Calculated properties

Mg3Ag2Al7 [R-3m, #166], neutral vacancy on the Mg sublattice (20-fold site), 48-atom cell by r2SCAN => average outward displacement of the defect's nearest neighbors 0.003 Å, maximum displacement of a host atom from its unrelaxed position 0.027 Å
zircon-type scandium vanadate [I41/amd, #141], Se at the vanadium position, 1 in 6 by DD-r2SCANH (remark: doubtful: the run may have ended in a false, metastable or unconverged electronic or spin state) => theoretical width of the largest electronic gap close to EF 2.873 eV, theoretical E_gap (HOMO-LUMO) 0.000 eV; vs experimental value: undoped ScVO4 (I41/amd): optical gap 3.49 eV (77 K, lowest band of the luminescence excitation spectrum)
TiCu3 [Pmmn], (100) surface, 6.4 Å film by r2SCAN+D3(BJ) => theoretical band gap Eg 0.00 eV
KGeF2Cl(010) surface [P21/m, #11], 11.7 Å film by PBEsol => conduction band minimum below the vacuum level 2.70 eV
NiPtS2 [I4122, #98] by LDA => theoretical band gap Eg 0.00 eV
Ti4Co(100) surface [I4/m, #87], 10.5 Å film by BLYP (remark: doubtful: it includes the strain energy of another functional's geometry) => surface energy σ 1.51 J/m2
AlBiS2(110) surface [P2/c, #13], 9.6 Å film by WC => conduction band minimum below the vacuum level 4.50 eV
Zn2CdTe3 [Cmc21], neutral Cd-on-Zn antisite, 36-atom cell by DD-RSH-CAM => theoretical width of the largest electronic gap close to EF 2.313 eV, theoretical E_gap (HOMO-LUMO) 2.313 eV